Formula; Symmetry; System; observed; Theory; Remark; Atomic volume [Å³ per atom]
MoReS4; Pm; uniaxial strain ε = -1% along [100]; -; PBE+D3(BJ); -; 16.9
ordered Cd0.8Hg0.2Se; P3m1; 20% unlike-species pairs, P3m1 ordering; -; Stillinger-Weber (force field); -; 27.8
Ti4CN3; R-3m; -; -; PET-OMAD-S (machine-learned potential); -; 9.4
strontium stannate; P4/mbm; -0.8% biaxial strain parallel to (001); unstrained SrSnO3 (Pnma): volume = 13.13 Å³/atom (diffraction); rigid-ion Morse (force field); -; 13.2
zinc-blende cadmium(II) sulfide; F-43m; -; volume = 24.81 Å³/atom (diffraction); MACE-MPA-0+D3(BJ) (machine-learned potential); -; 25.3
AgCuHgI4; P222; -; -; PBE; -; 37.9
Li2ZnO4; I41/amd; -; -; MACE-MPA-0 (machine-learned potential); doubtful; 10.8
ordered Sn0.25Ge0.625Si0.125; R3m; -; -; GFN1-xTB (tight binding); -; 26.0
Sr5Si3; I4/mcm; -; volume = 32.17 Å³/atom (298 K, diffraction); PET-OMat-S (machine-learned potential); -; 32.5
wurtzite zinc(II) selenide; P63mc; +1% biaxial strain parallel to (0001); unstrained ZnSe (P63mc): volume = 22.39 Å³/atom (diffraction); Stillinger-Weber (force field); -; 23.0
InGaN2; Cm; -; -; MACE-MPA-0 (machine-learned potential); -; 13.8
ordered In0.5Ga0.5As; P3m1; -; -; PET-OMat-S (machine-learned potential); -; 26.8
diplatinum silicide; Fm-3m; -; Pt2Si (I4/mmm): volume = 15.49 Å³/atom (diffraction); MACE-MPA-0 (machine-learned potential); -; 15.6
Pd2IrPtGe4; Pm; -; -; PBEsol; -; 15.7
ordered In0.5Ga0.5P0.5Sb0.5; Pmm2; +0.8% biaxial strain parallel to (010); -; PBEsol; -; 27.1
ordered Ta0.5Nb0.5VO5; Pm; -0.5% biaxial strain parallel to (100); -; PBE; -; 16.0
Ba2OCl2; Cmmm; -; -; PBE; -; 29.2
2H-SiC; P63mc; -; volume = 10.34 Å³/atom (diffraction); LDA; -; 10.2
PbGe7; P3m1; uniaxial strain ε = +2% along [0001]; -; PBE; -; 26.4
NiFe; Pmmn; +1% biaxial strain parallel to (001); unstrained NiFe (P4/mmm): volume = 11.49 Å³/atom (diffraction); PBEsol; -; 10.9
SnGeSi2O8; P3; at 6 GPa; -; MACE-MPA-0+D3(BJ) (machine-learned potential); -; 16.2
ordered In0.2Ga0.6Al0.2As; C2; 50% unlike-species pairs, C2 ordering; -; MACE-MPA-0 (machine-learned potential); -; 24.8
ordered LiTa0.5Nb0.5O3; P4/m; -; -; SevenNet-l3i5 (machine-learned potential); -; 11.7
ZrGe2SiO8; C2; +3% biaxial strain in the (001) plane; -; rigid-ion Morse (force field); -; 20.9